First-principles data

DFT (r2SCAN) predicts that PbH2 in P4_2/mnm, tetragonal has a mean density of states in a window of roughly ±0.2 eV centred on E_F of 0.132 states/eV per atom.
PBE+D3(BJ) predicts that Ag in Fm-3m has a mean density of states in a window of roughly ±0.2 eV centred on E_F of 0.264 states/eV per atom and a mean Fermi speed of 14.22 10⁵ m/s.
DFT-PBEsol predicts that Na in P63/mmc has a mean density of states in a window of roughly ±0.2 eV centred on E_F of 0.465 states/eV per atom, a mean Fermi speed of 10.60 10⁵ m/s, an unscreened plasma energy averaged over polarisation directions of 6.041 eV, a Drude plasma frequency for light polarized in the basal plane of 6.042 eV, a c-axis Drude plasma frequency of 6.037 eV and a direction-averaged ρλ of 13.90 10⁻¹⁶ Ω m². In experiments on Na (Im-3m), the plasma energy is 5.7 eV (Drude fit to optical data). In experiments on Na (bcc, Im-3m), the plasma energy is 5.71 eV (optical).
DFT (LDA) gives TaSiC2 in P3m1, trigonal a mean density of states in a window of roughly ±0.2 eV centred on E_F of 0.519 states/eV per atom and a mean Fermi speed of 3.219 10⁵ m/s.